| Compound | Space group | Case | experimental value | Method | Remark | Volume [Å³ per atom] |
|---|---|---|---|---|---|---|
| Pd2RuPtGe4 | Pm | - | - | optB88-vdW | - | 16.5 |
| B2 FeCo | Pm-3m | - | volume = 11.66 Å³/atom (diffraction) | PBEsol | - | 11.1 |
| CrNaN2 | No. 122 | biaxially strained by +1.6% in the (001) plane | - | SevenNet-l3i5 (machine-learned potential) | - | 13.7 |
| Ni9Fe2Mn | No. 164 | biaxially strained by -3% in the (0001) plane | - | MEAM (force field) | - | 10.8 |
| WSiC2 | P63mc | - | - | PBEsol | - | 11.5 |
| K3B2V3O12 | No. 189 | - | - | PBE+U | - | 12.0 |
| ordered Nb0.25Ta0.75P | No. 6 | +1.2% axial strain in the [100] direction | - | PBE | - | 16.4 |
| AlNi2 | No. 164 | biaxially strained by -1% in the (11-20) plane | - | MEAM (force field) | doubtful: this method may have relaxed the cell to another structure than the given one | 11.4 |
| CaCu3Zn2 | Cmmm | -1% biaxial strain in the (010) plane | - | PBE | - | 16.0 |
| rock-salt ZrN | Fm-3m | at 7.5 GPa | ZrN (Fm-3m) at ambient pressure: volume = 11.99 Å³/atom (diffraction) | SevenNet-l3i5 (machine-learned potential) | - | 11.9 |
| ordered Li3OCl0.5Br0.5 | No. 123 | biaxially strained by +1% in the (001) plane | - | MACE-MPA-0 (machine-learned potential) | - | 12.6 |
| AlPdCuAg | No. 216 | - | - | r2SCAN | - | 14.3 |
| L12 SnPd3 | No. 221 | - | volume = 15.61 Å³/atom (diffraction) | PBEsol | - | 15.7 |
| Ga2InPAs2 | No. 156 | - | - | PBEsol | - | 23.6 |
| Au | No. 229 | - | Au (Fm-3m): volume = 16.96 Å³/atom (diffraction) | PET-MAD-S 1.6 (machine-learned potential) | - | 17.8 |
| ordered Sn0.5Ge0.5TiO4 | No. 143 | pressure: 1.5 GPa | - | r2SCAN | - | 20.6 |
| ordered HgSe0.5Te0.5 | No. 115 | -1.5% axial strain in the [001] direction | - | revTPSS | - | 32.7 |
| 2H-CuAlO2 | P63/mmc | at 12 GPa | CuAlO2 (P63/mmc) at ambient pressure: volume = 9.99 Å³/atom (diffraction) | PET-OMAD-S (machine-learned potential) | - | 9.3 |
| SnOsO | No. 31 | - | - | PBE | doubtful: it relaxed to a cell whose proportions differ from the given one's by over 8% | 17.0 |
| ordered LaPd2Ga1.5Al1.5 | No. 191 | biaxially strained by +2% in the (10-10) plane | - | PBE | - | 19.4 |
| fluorite-type CoSi2 | - | - | volume = 12.87 Å³/atom (diffraction) | r2SCAN | - | 12.5 |
| CuPtCo | No. 156 | - | - | optB88-vdW | not the ground state | 13.2 |
| CdGeSe2 | P4mm | - | - | rVV10 | - | 25.6 |
| Mg2HgSeTe2 | I-4m2 | - | - | PBE | - | 32.5 |